Computed values

## CoMoSi (F-43m)
PBE results
net magnetic moment: 0.25 μB/atom

## Co7Mo3Nb2Al (R3m)
PW91 results
net magnetic moment: 0.11 μB/atom

## Fe4Ba2P3Br3 (Amm2)
PBEsol results
net magnetic moment: 0.87 μB/atom

## Heusler MnCo2Si (Fm-3m)
WC results
net magnetic moment: 1.25 μB/atom
measured: saturation moment per atom 1.25 μB (Heusler L2_1, low temperature magnetometry)

## CoSrNO2 (P4/mmm)
revPBE results
net magnetic moment: 0.07 μB/atom

## copper(II) diselenite (C2/c)
rev-vdW-DF2 results
remark: not the ground state
net magnetic moment: 0.12 μB/atom

## Fe4CoMnO8 (F-43m)
r²SCAN results
net magnetic moment: 0.86 μB/atom
measured: Co0.5Mn0.5Fe2O4 (Fd-3m): saturation moment per atom 0.53 μB (nanostructure, 4.2 K, VSM to 12 T)

## V2CuNaO6 (C2/c)
r²SCAN results
net magnetic moment: 0.00 μB/atom

## L10-ordered GaMn, at 9 GPa
r²SCAN results
net magnetic moment: 1.36 μB/atom

## CoCdBr4, ultrathin sheet, both in-plane lattice constants changed by +1%
PBE results
net magnetic moment: 0.50 μB/atom

## MnSr2S3O9 (P-1)
r²SCAN results
net magnetic moment: 0.33 μB/atom

## VTaC2 (P3m1)
r²SCAN results
net magnetic moment: 0.11 μB/atom

## BiNiEr (F-43m), at the lattice parameters of ScNiBi
r²SCAN results
net magnetic moment: 1.00 μB/atom

## Sr3MnV2O9 (P1)
PBE+U results
net magnetic moment: 0.33 μB/atom

## Ru2SrBaO6 (P4/mmm), -1.5% (100) biaxial strain
PBEsol results
remark: doubtful
net magnetic moment: 0.29 μB/atom

## rutile vanadium(IV) oxide, ferromagnetic (001) planes stacked antiferromagnetically
PBE results
net magnetic moment: 0.00 μB/atom

## Fe2PtNi2 (Cm), +3% biaxial strain in the (001) plane
PBEsol results
net magnetic moment: 1.40 μB/atom

## AuPt2Fe (P4/mmm), at the lattice parameters of FePt2Ni
WC results
net magnetic moment: 0.93 μB/atom

## Co2TiO4 (Imma)
PBE+U results
net magnetic moment: 0.00 μB/atom

## AgCrSe2 (R3m), +1% biaxial strain in the (0001) plane
PBE results
net magnetic moment: 0.75 μB/atom
measured: unstrained AgCrSe2 (hexagonal delafossite-type, polar R3m): saturation moment per atom 0.7 μB (single crystal, in a saturating field, pulsed-field magnetization)

## VSeTe, ultrathin sheet
LDA results
net magnetic moment: 0.32 μB/atom

## Ni5Co4Fe3 (Pmm2), applied [001]–[010] shear of +5.4%
r²SCAN results
net magnetic moment: 1.57 μB/atom

## B2 FeCo (Pm-3m)
r2SCAN+rVV10 results
net magnetic moment: 2.39 μB/atom
measured: saturation moment per atom 2.4 μB (nearly complete atomic order)

## Pt2Pd3Ge2V3 (P3m1)
PBEsol results
net magnetic moment: 0.21 μB/atom